DFT results

When NbCl5 (Cmcm) is calculated with PBE+D3(BJ), the average volume per atom is 25.9 Å³/atom. Experimentally, NbCl5 (C2/m) has a volume of 26.88 Å³/atom (diffraction).
When the barium titanium tin oxide Ba$_{2}$TiSnO$_{6}$ (Fm$\bar{3}$m) (P = 6 GPa) is calculated with optB88-vdW, the average volume per atom is 13.4 Å³/atom.
When ordered Cd$_{0.5}$Zn$_{0.5}$S (P3m1) (+1% (0001) biaxial strain) is calculated with PET-OMat-S (machine-learned potential), the average volume per atom is 23.4 Å³/atom.
When Ba2Sc4HfZrO12 (Pm) (at 8 GPa) is calculated with PBEsol, the average volume per atom is 12.0 Å³/atom.
We ran PBE on tetragonal SiS2 (I-42d) (+1.6% biaxial strain in the (001) plane) and found that its average volume per atom is 23.5 Å³/atom. As measured, unstrained SiS2 (I-42d) has a volume of 21.34 Å³/atom (diffraction).
When the niobium titanium tungsten oxide Nb$_{2}$TiWO$_{8}$ (Cm) (+0.75% [001] uniaxial strain) is calculated with SevenNet-0 (machine-learned potential), the average volume per atom is 14.0 Å³/atom.
We ran PBEsol on intermetallic La$_{2}$Pd$_{2}$ZnSn (Pc) and found that its average volume per atom is 22.8 Å³/atom.
When Sr2HfRuO6 (strontium hafnium ruthenium oxide) (I4/m, #87) is calculated with SevenNet-l3i5 (machine-learned potential), the average volume per atom is 13.2 Å³/atom.
When ordered ZnS$_{0.5}$Se$_{0.5}$ (P3m1) is calculated with PBEsol, the average volume per atom is 20.8 Å³/atom.
We ran RPBE on ferroelectric NbLiO$_{3}$ (+1.5% (0001) biaxial strain) and found that its average volume per atom is 11.7 Å³/atom. In experiments on unstrained NbLiO3 (R3c), the volume is 10.61 Å³/atom (293 K, diffraction).
When B2 RhZn is calculated with PET-OMat-S (machine-learned potential), the average volume per atom is 13.8 Å³/atom.
When LaAu$_{3}$SiAl (P2/m) is calculated with optB88-vdW, the average volume per atom is 20.2 Å³/atom.